Simulation summary

crystal & symmetry & system & method & remark & result & experimental value \\
\hline
W3Ni2Al4 & C222 & - & PBE & - & DOS within ~0.2 eV of E$_{F}$ 0.740 states/eV per atom & - \\
Hf1 O4 Ti1 & Pmmm, No. 47 & -3.6% [100] uniaxial strain & r2SCANh & - & theoretical lowest direct band-gap energy E$_{dir}$ 3.185 eV & - \\
Cd1 Hg1 Se1 Te1 & Pmm2, No. 25 & under biaxial strain of -1.5% in the (010) plane & r²SCAN & - & a-axis lattice constant 4.446 Å; b lattice parameter 4.584 Å; lattice parameter c 6.236 Å; mass density 6.789 g/cm^3; average nearest-neighbour interatomic distance 2.714 Å; shortest Cd nearest-neighbour distance 2.675 Å & - \\
body-centered cubic La & - & - & WC & - & atomic volume 34.7 Å³ per atom & La (Fm-3m): volume = 37.13 Å³/atom (diffraction) \\
simple cubic Sn & - & pressure: 8 GPa & optB86b-vdW & - & atomic volume 25.5 Å³ per atom & Sn (I41/amd) at ambient pressure: volume = 27.06 Å³/atom (298 K, diffraction) \\
V2SiGe & Pmmm & - & PW91 & - & DOS within ~0.2 eV of E$_{F}$ 0.736 states/eV per atom & - \\
Ag1 F12 Li1 Sb2 & R$\bar{3}$m, No. 166 & - & PET-MAD-S 1.6+D3(BJ) (machine-learned potential) & - & atomic volume 16.9 Å³ per atom & - \\
Nb1 S2 Te2 W1 & P3m1, No. 156 & - & rVV10 & doubtful: it includes the strain energy of another functional's geometry & formation enthalpy -0.50 eV/atom & - \\
Co1 Ni1 Pt2 Si2 & R3m, No. 160 & pressure: 20 GPa & rSCAN & - & DOS within ~0.2 eV of E$_{F}$ 0.277 states/eV per atom & - \\
Bi1 Ga1 Ge1 S4 & I$\bar{4}$m2, No. 119 & - & PBE & doubtful & shortest S nearest-neighbour distance 2.373 Å & - \\
zinc blende ZnO & - & +3% [111] uniaxial strain & MS2 & without LO-TO splitting & highest Γ-point phonon frequency 381 cm⁻¹ & unstrained ZnO (P63mc): highest zone-centre phonon = 551.7 cm⁻¹ (single crystal, 10 K, inelastic neutron scattering) \\
Ca1 H2 & Fm$\bar{3}$m, No. 225 & pressure: 1.5 GPa & PET-OMat-S+D3(BJ) (machine-learned potential) & - & lowest optical phonon frequency at Γ (imaginary shown as negative) 751.6 cm⁻¹ & - \\